First-principles data

We ran r2SCAN+rVV10 on Sc(Te) (3-fold site) in GeAs2Te4 (R-3m, #166) (substituted fraction x = 1/16) and found that its unit-cell edge length a is 4.072 Å, its cell parameter along the c axis is 39.70 Å, its mean distance between the dopant and its 3 nearest neighbours is 2.913 Å and its relative variation of the volume per atom is -2.194 %. We ran DFT (PBEsol) on In(Sn) in SnBaO3 (P4/mmm, #123) (-3% equibiaxial strain parallel to (001), In doping level 25%) and found that its unit-cell edge length a is 4.001 Å, its cell parameter along the c axis is 4.270 Å, its mean distance between the dopant and its 6 nearest neighbours is 2.096 Å and its relative variation of the volume per atom is 1.518 %. When F(Cl) (site 4 of 4) in Mo2KO2Cl7 (C2/c, #15) (substituted fraction x = 1/14) is calculated with HSE06 hybrid DFT, the unit-cell edge length a is 11.43 Å, the b lattice parameter is 11.95 Å, the cell parameter along the c axis is 10.47 Å, the ⟨dNN⟩ at the dopant site is 1.897 Å and the relative variation of the volume per atom is -1.421 %. We ran r2SCAN meta-GGA on Nb(Ta) (site 1 of 2) in MoTa2HfC3 (R3m, #160) (substituted fraction x = 1/8) and found that its unit-cell edge length a is 3.122 Å, its cell parameter along the c axis is 30.79 Å, its mean distance between the dopant and its 3 nearest neighbours is 2.173 Å and its relative variation of the volume per atom is 0.123 %. When Al5NiTaTi (P4/mmm, #123) is calculated with r2SCAN meta-GGA, the unit-cell edge length a is 3.793 Å and the cell parameter along the c axis is 8.409 Å. When Ag(Ta) in LiNbO3-type TaLiO3 (substituted fraction x = 1/14) is calculated with HSE06 hybrid DFT, the unit-cell edge length a is 5.133 Å, the cell parameter along the c axis is 13.76 Å, the mean distance between the dopant and its 6 nearest neighbours is 1.990 Å and the relative variation of the volume per atom is -0.426 %. We ran r2SCAN meta-GGA on O(N) (next to 3 Al and 1 Sc) in Al2GaSc3N6 (Cm, #8) (16.7% O substitution) and found that its unit-cell edge length a is 10.98 Å, its b lattice parameter is 3.391 Å, its cell parameter along the c axis is 7.657 Å, its mean distance between the dopant and its 4 nearest neighbours is 2.012 Å and its relative variation of the volume per atom is -2.682 %. When Ge(P) (site 1 of 2) in alpha-P3N5 (C2/c, #15) (substituted fraction x = 1/12) is calculated with r2SCAN meta-GGA, the unit-cell edge length a is 8.173 Å, the b lattice parameter is 5.876 Å, the cell parameter along the c axis is 9.283 Å, the mean distance between the dopant and its 4 nearest neighbours is 1.784 Å and the relative variation of the volume per atom is 2.095 %. When Mo(Ta) in NiFe3Ta2 (R-3m, #166) (substituted fraction x = 1/8) is calculated with DFT (PBEsol), the unit-cell edge length a is 4.685 Å, the cell parameter along the c axis is 11.75 Å, the mean distance between the dopant and its 16 nearest neighbours is 2.787 Å and the relative variation of the volume per atom is -0.640 %. When layered perovskite Nb2Sr2O7 (Cmc2_1, #36) is calculated with r2SCAN meta-GGA, the unit-cell edge length a is 3.965 Å, the b lattice parameter is 26.90 Å, the cell parameter along the c axis is 5.737 Å, the theoretical density is 5.135 g/cm3, the average nearest-neighbor distance is 2.013 Å and the average distance from Nb to its 6 nearest neighbors is 2.014 Å. When it is measured, a = 3.933, b = 26.726, c = 5.683 Å (on the paper's own axes) and the density is 5.1 g/cm³ (X-ray density). We ran r2SCAN meta-GGA on Ga4Au3PdCa2 (C222, #21) and found that its unit-cell edge length a is 6.038 Å, its b lattice parameter is 6.086 Å and its cell parameter along the c axis is 10.79 Å.